First-principles data

HfSn3S4Se4 [Cm, no. 8], 2D slab, layer number N = 1; r2SCAN+D3(BJ); cleavage energy E_cl 0.29 J m⁻²
Pb2TiNbO6 [P4/mmm, no. 123], substitutional hafnium impurity at the titanium site, 1-in-4 replacement; r²SCAN; electronic DOS in a window of about ±0.4 eV centered on the Fermi energy 0.291 states/eV per atom
In3GaAl4N8 [P3m1], neutral N vacancy (site 4 of 8), 48-atom cell, from the pure elements; HSE06 (remark: doubtful: it includes the strain energy of another functional's geometry); energy of formation 0.96 eV
YLuS3(110) surface [Cmcm, no. 63], film 3.6 angstroms in thickness; HSE06; calculated bandgap energy 1.85 eV
SrLaTi2O6 [Pmn21, no. 31]; SCAN+rVV10; electronic DOS in a window of about ±0.4 eV centered on the Fermi energy 0.292 states/eV per atom
CaNi4O8 [R-3m], Sb substituting for Ni (site 1 of 2), 25% Sb; optB88-vdW; electronic DOS in a window of about ±0.4 eV centered on the Fermi energy 0.200 states/eV per atom; spin polarization near the Fermi level 42.81 %; total spin moment per cell 2.999 Bohr magnetons; maximum atom-resolved spin moment 0.705 Bohr magnetons
HfSiO4 [I41/amd]; MS2; cell volume per atom 10.7 Å3/atom; vs lab value: volume 10.73 Å³/atom (diffraction)
Bi2Ge2O7 [C2/m], Se substituting for O (site 2 of 3), 1 in 21; HSE06; calculated largest energy gap near the Fermi level 3.083 eV; calculated energy gap between occupied and unoccupied states 3.083 eV
Ba2Al(10-10) surface [P-62m, no. 189], film 22.7 angstroms in thickness; PBEsol; electronic DOS in a window of about ±0.2 eV centered on the Fermi energy 1.111 states/eV per atom
Sr6AgIn [C2/m], neutral H interstitial, 32-atom cell; r²SCAN; largest host-atom relaxation distance 0.195 Å
Sc2Ni6Si(110) surface [C2/m, no. 12], film 8.6 angstroms in thickness; r²SCAN; vacuum work function 3.68 eV
NaTlO2 [I41/amd], (001) surface, 9.4 Å film; WC; vacuum work function 5.22 eV